We ran HSE06 on B2GaN3 in Cmcm, no. 63 and found that its calculated electronic band gap is 3.8 eV.
When MoN2Zr3 in Imm2, no. 44 is calculated with MACE-MPA-0 (machine-learned potential), the ΔHf is -1.0 eV per atom.
When AsCl2CsSr2 in P-6m2, no. 187 is calculated with MACE-MPA-0 (machine-learned potential), the single-crystal elastic constant C44 is 7.62 GPa, the νH is 0.274, the isotropic aggregate VP is 2.996 km s⁻¹, the aggregate shear-wave velocity VS is 1.673 km s⁻¹ and the θD from the mean sound velocity is 168.9 K.
As measured, PtTe2 (moncheite, P-3m1) has a density of 10.16 g/cm³. We ran GGA-PBE on platinum ditelluride in Pa-3, no. 205 and found that its mass per unit volume is 10.00 g/cm3, its mean distance to the closest neighbouring atom is 2.754 Å, its a-axis length is 6.687 Å and its Pt-site bond length averaged over the 6 nearest neighbours is 2.754 Å.
When ordered SnS0.75Se0.25Te in P3m1, no. 156 is calculated with PBE+D3(BJ) (remark: doubtful: the average over energy may be far from the value at the Fermi level itself, and can even change the other way), the DOS near EF (about ±0.4 eV) is 0.394 states/eV per atom.
We ran PBEsol+U on Ba2O6SnTi in Fm-3m, no. 225 and found that its volume is 14 Å3/atom.
We ran LDA on Co3Ni3Pt2 in P-4m2, no. 115 and found that its DOS near EF (about ±0.2 eV) is 1.323 states/eV per atom, its electron spin polarization in an energy window around EF is -49.40 % and its highest spin moment of any atom is 1.585 Bohr magnetons.
We ran GGA-PBEsol on Ir2NbO8Ti in Imm2, no. 44 (remark: doubtful) and found that its DOS near EF (about ±0.4 eV) is 0.320 states/eV per atom.
When AgO in P42/mmc (-1.6% biaxial strain in the (001) plane) is calculated with GGA-PBE, the DOS near EF (about ±0.2 eV) is 0.462 states/eV per atom, the Fermi-surface average of vF is 3.435 10⁵ m/s, the energy difference ΔE with respect to the unstrained lattice is 2.570 meV per atom and the average of the two in-plane principal stresses (tension taken as positive) is -1.583 GPa.
When unstrained Mg2Sn (Fm-3m) is measured, the bulk modulus is 41.3 GPa (single crystal, from measured single-crystal elastic constants). We ran vdW-DF-cx on antifluorite dimagnesium stannide (at the lattice parameters of Mg2Pb) and found that its bulk elastic modulus is 39 GPa.
We ran GGA-PBEsol on Ga2NP in Cm, no. 8 (uniaxial [001] strain of +0.5%) and found that its volume is 15 Å3/atom.
In experiments on Al2Cu (θ, I4/mcm), the density is 4.36 g/cm³. When fluorite-type Al2Cu in Fm-3m, no. 225 (initial structure: I4/mmm) is calculated with GGA-PBEsol, the mass per unit volume is 4.130 g/cm3, the mean distance to the closest neighbouring atom is 2.485 Å, the a-axis length is 5.739 Å and the minimum Cu–neighbor distance d_min is 2.485 Å.
We ran GGA-PBEsol on Pb2ZrTiO6 in P4mm (-1% biaxial strain in the (001) plane) (remark: doubtful) and found that its electron effective mass is 0.83 m_e.
We ran r²SCAN on Ba3ZrSn2O9 in P-3m1 and found that its volume is 14 Å3/atom.
We ran PET-OMAD-S (machine-learned potential) on ordered Mg0.5Cd0.5S in P3m1, no. 156 and found that its Voigt–Reuss–Hill shear modulus is 16.31 GPa, its polycrystalline Young's modulus (Hill) is 44.69 GPa, its single-crystal elastic constant C11 is 80.18 GPa, its single-crystal elastic constant C12 is 49.67 GPa, its single-crystal elastic constant C13 is 42.53 GPa and its single-crystal elastic constant C33 is 86.58 GPa.
We ran GGA-PBE on MgCo3C2 in P6422 and found that its highest spin moment of any atom is 0.000 Bohr magnetons.
When SeSiSr3 in P3m1, no. 156 is calculated with GGA-PBEsol (remark: doubtful), the hole effective mass (harmonic mean over directions) is 0.430 m_e.
We ran PET-OMat-S (machine-learned potential) on AsBiK2S6Sn in P3, no. 143 (biaxially strained by +3% in the (0001) plane) and found that its energy difference ΔE with respect to the unstrained lattice is 11.19 meV per atom and its average of the two in-plane principal stresses (tension taken as positive) is 2.056 GPa.
Experimentally, ZnS (R3m) has a volume of 19.85 Å³/atom (15-layer polytype, diffraction). We ran PBE+D3(BJ) on 15R-ZnS in R3m and found that its volume is 20 Å3/atom.
We ran MACE-MPA-0 (machine-learned potential) on AuIrMn6 in P-6m2, no. 187 (remark: without LO-TO splitting) and found that its highest Γ-point phonon frequency is 200 cm-1.
When GeMoSi5W2 in Cm, no. 8 (biaxially strained by +3% in the (100) plane) is calculated with MACE-MPA-0 (machine-learned potential), the energy difference ΔE with respect to the unstrained lattice is 41.16 meV per atom and the average of the two in-plane principal stresses (tension taken as positive) is 14.83 GPa.
We ran r²SCAN on Ge2HfSiO6 in I4mm (at 6 GPa) and found that its electron effective mass is 0.35 m_e.
We ran EAM (force field) on WTaAg2 in Imm2 and found that its volume is 17 Å3/atom.
When a nanosheet of GeSc2Te4 is calculated with GGA-PBE, the calculated electronic band gap is 0.0 eV.